r²SCAN predicts that HfCoGa5 (P4/mmm) has a hyperbolic window width ΔE of 0.00 eV, a C*_ab of 5, a L* of 74.7, a CIELAB a* of 4, a CIE b* of -3 and a lowest of the three principal plasma energies of 3.29 eV.

In experiments on Zn3O(SO4)2 (P21/m), the volume is 12.29 Å³/atom (diffraction). r²SCAN gives zinc oxysulfate (P21/m) an atomic volume of 12.3 Å3/atom.

r2SCAN+rVV10 predicts that K3Nd(PO4)2 (P21/m) has an atomic volume of 14.0 Å3/atom.

r2SCAN+rVV10 predicts that a (10-1)-oriented Al4SiO8 surface (P-1) has a surface energy σ of 1.77 J/m^2.

r2SCAN+rVV10 gives a (110)-oriented Zn2Sn2SbAs3 surface (C2) (remark: may be polar) a surface energy σ of 0.81 J/m^2.

the Bethe-Salpeter equation for an X-ray absorption spectrum (on r2SCAN's bands) predicts that praseodymium orthovanadate (I41/amd) has a Bethe–Salpeter O 1s photoabsorption cross section at the lowest-energy peak of 2.03 Mb.

In the lab, Gd2Mo4O15 (P-1) shows a volume of 15.09 Å³/atom (296 K, diffraction). r2SCAN+U gives Gd2Mo4O15 (P-1) an atomic volume of 15.2 Å3/atom.

r²SCAN gives Co4GaGe3 (R3) a G-modulus of 92 GPa and a Young's modulus (Y) of 234 GPa.

r²SCAN predicts that Li2Ag5Cd5 (C2/m) has a G-modulus of 23 GPa and a Young's modulus (Y) of 63 GPa.

r²SCAN predicts that a (114)-oriented yttrium nickel borocarbide surface (I4/mmm) (NM calculation) has an electron work function of 4.03 eV.

PBEsol, with the gap widened to HSE06's gives Ag2ZnSiTe4 (I-4) (carriers: electrons) a high-frequency dielectric constant with the band gap corrected to the HSE06 value of 8.9 and a static dielectric constant with the band gap corrected to the HSE06 value of 10.8.

r2SCAN+rVV10 gives PbCu2CdTe2S2 (C2) an atomic volume of 25.9 Å3/atom.